According to r2SCAN, TiNiSb [F-43m] has a Neel temperature of 65 K, a T_ord (mean field) of 82 K, a Weiss temperature of -20 K and a maximum magnon propagation speed of 48 km/s. At the r2SCAN level, orthorhombic LaFeGa2 [No. 63] shows a Neel temperature of 355 K, a T_ord (mean field) of 417 K, a Weiss temperature of 152 K, a width of the magnon spectrum of 119 meV, a maximum magnon propagation speed of 32 km/s and a slowest magnon speed of 23 km/s. According to r2SCAN, orthorhombic Ti3Fe4Si4 [No. 71] (remark: With all its spins parallel, the crystal lies 8.9 meV per spin above this order in r2SCAN, which is far less than in the model. So its spins don't follow the model, and none of these values can be relied on) has a Neel temperature of 431 K and a Weiss temperature of 605 K. At the r2SCAN level, MnPdS4 [Imma] shows a Neel temperature of 101 K, a T_ord (mean field) of 154 K, a Weiss temperature of -37 K, a width of the magnon spectrum of 50 meV, a maximum magnon propagation speed of 12 km/s and a slowest magnon speed of 6.9 km/s. At the r2SCAN level, Fe2NbGa [P4/mmm] shows a Neel temperature of 988 K, a T_ord (mean field) of 1270 K, a Weiss temperature of 256 K, a width of the magnon spectrum of 712 meV, a maximum magnon propagation speed of 96 km/s and a slowest magnon speed of 80 km/s. At the r2SCAN level, tetragonal BaMn2Bi2 [No. 139] shows a Neel temperature of 298 K, a T_ord (mean field) of 665 K, a width of the magnon spectrum of 74 meV and a slowest magnon speed of 20 km/s. Measurements on BaMn2Bi2 (I4/mmm) find a Néel temperature of 387.2 K (by neutron diffraction, on a single crystal) and a highest magnon energy of 55 meV (at 4 K, by inelastic neutron scattering, on coaligned single crystals). According to r2SCAN, FeOF [P21/c] has a Neel temperature of 563 K and a slowest magnon speed of 9.7 km/s. As measured, FeOF (P42/mnm) has a Néel temperature of 315 K. At the r2SCAN level, orthorhombic Zn3Fe2O7 [No. 36] shows a Neel temperature of 174 K, a T_ord (mean field) of 285 K, a width of the magnon spectrum of 46 meV, a maximum magnon propagation speed of 18 km/s and a slowest magnon speed of 0.98 km/s. According to r²SCAN+U, orthorhombic NaEuAsS4 [No. 40] has a Neel temperature of 1.8 K, a T_ord (mean field) of 2.4 K, a Weiss temperature of -0.76 K, a width of the magnon spectrum of 0.25 meV, a maximum magnon propagation speed of 0.091 km/s and a slowest magnon speed of 0.06 km/s. According to r2SCAN, tetragonal LaFePdSi2 [No. 119] has a Neel temperature of 403 K, a T_ord (mean field) of 563 K, a Weiss temperature of -135 K, a width of the magnon spectrum of 150 meV and a maximum magnon propagation speed of 50 km/s. At the r2SCAN level, orthorhombic BiRuO4 [No. 63] shows a Neel temperature of 364 K, a T_ord (mean field) of 835 K, a Weiss temperature of -493 K, a width of the magnon spectrum of 230 meV and a maximum magnon propagation speed of 75 km/s. At the r2SCAN level, Co4PtAl5 [P4/mmm] (remark: The state that began with all its spins parallel has moments of quite other sizes, and lies 15 meV per spin above this order in r2SCAN, which is far less than in the model. So its spins don't follow the model, and none of these values can be relied on) shows a Neel temperature of 211 K, a T_ord (mean field) of 309 K, a width of the magnon spectrum of 439 meV, a maximum magnon propagation speed of 79 km/s and a slowest magnon speed of 47 km/s. At the r²SCAN+U level, EuIr2Si2 [I4/mmm] shows a Neel temperature of 14 K, a T_ord (mean field) of 19 K, a Weiss temperature of 16 K, a width of the magnon spectrum of 2.9 meV and a maximum magnon propagation speed of 0.43 km/s. At the r2SCAN level, triclinic YFeW2O8 [No. 2] shows a Neel temperature of 51 K. At the r2SCAN level, Y2CoP [P21/m] shows a Neel temperature of 271 K, a T_ord (mean field) of 494 K and a Weiss temperature of 330 K. According to r2SCAN, triclinic BaCu2V2O8 [No. 2] has a Neel temperature of 40 K and a slowest magnon speed of 1.0 km/s. At the r2SCAN level, cubic MnZn6 [No. 225] shows a Neel temperature of 197 K, a T_ord (mean field) of 388 K, a width of the magnon spectrum of 295 meV, a maximum magnon propagation speed of 180 km/s and a slowest magnon speed of 110 km/s. At the r2SCAN level, tetragonal V2MoPd [No. 123] shows a Neel temperature of 225 K and a maximum magnon propagation speed of 29 km/s. According to r²SCAN+U, Mn2Si(P2O7)2 [C2/c] has a Neel temperature of 0.97 K. According to r2SCAN, tetragonal TiZn [No. 123] has a Neel temperature of 162 K and a maximum magnon propagation speed of 10 km/s. At the r2SCAN level, tetragonal V4Pd5Pt4 [No. 87] shows a Neel temperature of 102 K, a T_ord (mean field) of 286 K, a Weiss temperature of 184 K and a width of the magnon spectrum of 191 meV. According to r2SCAN, monoclinic Ca4MnFe3O10 [No. 14] has a Neel temperature of 329 K. At the r2SCAN level, tetragonal Sc4MgRu [No. 123] shows a Neel temperature of 216 K and a Weiss temperature of 240 K. According to r2SCAN, orthorhombic MoCo2Zn2 [No. 65] has a Neel temperature of 420 K. According to r2SCAN, orthorhombic dichromium pentoxide [No. 59] has a Neel temperature of 78 K and a slowest magnon speed of 2.7 km/s. In the lab, Cr2O5 (phase not stated) shows a Néel temperature of 100 K. According to r2SCAN, orthorhombic ScTi [No. 57] (remark: The state that began with all its spins parallel has lost its moments, and lies 20 meV per spin above this order in r2SCAN, which is far less than parallel spins do in the model. So its spins don't follow the model, and none of these values can be relied on) has a Neel temperature of 220 K and a T_ord (mean field) of 342 K. According to r2SCAN, BaSr2NbO5 [Immm] has a Neel temperature of 71 K and a T_ord (mean field) of 441 K. According to r2SCAN, Sc3TiZn4 [P4/mmm] has a Neel temperature of 83 K and a Weiss temperature of -89 K. According to r2SCAN, tetragonal YFePdGe2 [No. 119] has a Neel temperature of 329 K, a T_ord (mean field) of 471 K, a Weiss temperature of -80 K, a width of the magnon spectrum of 135 meV and a maximum magnon propagation speed of 40 km/s. At the r²SCAN+U+rVV10 level, LiMnH4P4O14 [P-1] shows a Neel temperature of 0.87 K. At the r²SCAN+U level, EuIrSi3 [I4mm] shows a Neel temperature of 35 K, a T_ord (mean field) of 38 K, a Weiss temperature of -19 K, a width of the magnon spectrum of 3.5 meV, a maximum magnon propagation speed of 2.6 km/s and a slowest magnon speed of 1.4 km/s. Experiment gives EuIrSi3 (I4mm) a Néel temperature of 51.8 K (for Eu, of the Eu moments, by heat capacity, on a polycrystal) and a Curie-Weiss temperature of -17 K (for Eu, from the magnetic susceptibility, on a polycrystal). At the r2SCAN level, tetragonal CaFeAuP [No. 129] shows a Neel temperature of 378 K and a slowest magnon speed of 10 km/s.